tin disulfide (SnS2) (Fd-3m) was studied in TPSS, where its calculated lowest direct bandgap equals 1.412 eV. When SnS2 (P-3m1) is measured, the smallest direct gap is 2.88 eV (optical measurement).

Within PBE0@PBE, a 2D slab of MgCdI4 (C2/m) (4-layer) is found to have a calculated lowest direct bandgap of 4.153 eV.

Within HSE, a Ba3Sc2O6(101) slab (I4/mmm) (12.1 Å thick film) is found to have a calculated lowest direct bandgap of 3.950 eV.

Sc2TiSiO7 (Cm) was studied in HSE, where its calculated lowest direct bandgap equals 6.009 eV.

The (100) surface of GaAl2As3 (Imm2) (4.1 Å film) was studied in GGA-PBE, where its calculated lowest direct bandgap equals 1.923 eV.

The (11-20) surface of C2Si (P3m1) (5.9 Å film) was studied in DFT-LDA, where its calculated lowest direct bandgap equals 0.481 eV.

CsRbI2 (R-3m) was studied in PBE+D4, where its calculated lowest direct bandgap equals 3.806 eV.

Within PBE0@PBE, the (001) facet of lithium nitride hydride (Li4NH) (I4_1/a) (7.4 Å thick film) is found to have a calculated lowest direct bandgap of 2.770 eV.